Calculated properties

| Compound | Symmetry | System | Theory | Remark | Result | measured |
|---|---|---|---|---|---|---|
| Tl$_4$Nb$_2$S$_{11}$ | P$\bar{1}$ | - | HSE06 | - | V/N 28.0 Å³/atom | volume = 25.44 Å³/atom (diffraction) |
| Ba6BiB3S12 | P21/c | - | BLYP | it relaxed far from the starting structure | V/N 28.6 Å³/atom | volume = 25.68 Å³/atom (293 K, diffraction) |
| SrCu$_2$O$_2$ | I4$_1$/amd | - | HSEsol | - | formation energy per atom -1.49 eV per atom | - |
| BiTaO$_4$ | Pnna | - | r²SCANh | - | electronic part of the relative permittivity (ε$_{el}$) 5.05 | - |
| KI | Fm-3m | on the r2SCAN+rVV10 structure | G0W0 and the Bethe-Salpeter equation, for the lowest exciton, which may be dark or indirect | - | calculated optical bandgap (E$_g$^opt) 5.93 eV | band gap = 6.3 eV (rocksalt, 80 K, direct, Γ15(3/2)-Γ1 interband threshold, optical absorption) |
| perovskite SmScO$_3$ | - | - | B3LYP | - | formation energy per atom -3.84 eV per atom | - |
| CdI2-type GeI$_2$ | - | - | r²SCAN | - | formation energy per atom -0.32 eV per atom | formation enthalpy = -77.83 kJ/mol (powder, 298 K, solution calorimetry) |
| GdScS$_3$ | Pnma | - | vdW-DF2 | - | spin magnetic moment of Gd 6.88 μ_B | - |
| YAG (Y3Al5O12) | Ia-3d | - | LAK | - | calculated lowest direct bandgap 5.19 eV | optical gap = 6.9 eV (295 K, host exciton peak) |
| rock salt LiCl | - | - | PBEsol | - | transverse optical phonon frequency at the Γ point 206 1/cm | zone-centre TO phonon = 191 cm⁻¹ (infrared reflectivity oscillator fit) |
| wolframite-type MgWO4 | P2/c | on the r2SCAN structure | r²SCAN0 | - | calculated VBM–CBM gap 5.92 eV | band gap = 4.95 eV (77 K, excitation threshold of thermally stimulated luminescence) |
| α-WB | I4$_1$/amd | - | r²SCAN | - | C44 242 GPa; C66 269 GPa | - |
| sphalerite-type CuF | - | - | HSE06 | - | calculated VBM–CBM gap 0.49 eV | - |
| Cs$_2$Hg$_3$I$_8$ | Cm | - | PBE0 | it relaxed far from the starting structure | V/N 51.4 Å³/atom | volume = 45.23 Å³/atom (294 K, diffraction) |
| cubic RbBH$_4$ | F$\bar{4}$3m | - | HSE06+D3 | - | C33 40.3 GPa; C44 5.4 GPa; C66 5.4 GPa | - |
| fcc Cu | - | - | revTPSS | - | V/N 11.2 Å³/atom | volume = 11.49 Å³/atom (180 K, diffraction) |
| CaFe$_4$Sb$_{12}$ skutterudite | - | - | revPBE+D3 | - | formation energy per atom -0.24 eV per atom | - |
| Na$_2$WO$_4$ | Fd$\bar{3}$m | - | HSE06 | - | formation energy per atom -2.16 eV per atom | formation enthalpy = -1547 kJ/mol, or -2.291 eV/atom (cubic, 298 K) |
| LaPt | Cmcm | - | r²SCAN+D4 | - | V/N 25.1 Å³/atom | - |
| K4Si23 | Pm-3n | - | r²SCAN0 | - | V/N 19.9 Å³/atom | volume = 20.24 Å³/atom (diffraction) |
| cubic Laves phase LaIr$_2$ | - | - | LAK | - | formation energy per atom -0.77 eV per atom | - |
| CuCrO$_2$ | R$\bar{3}$m | - | PBE+D3 | the highest polar mode's | transverse optical phonon frequency at the Γ point 672 1/cm | - |
| cubic BAs | F$\bar{4}$3m | - | BEEF-vdW | - | calculated lowest direct bandgap 3.30 eV | smallest direct gap = 4.12 eV (zinc blende, 300 K, spectroscopic ellipsometry) |
| Mn5Si3O12 | Ia-3d | - | revPBE | - | V/N 10.9 Å³/atom | volume = 10.40 Å³/atom (diffraction) |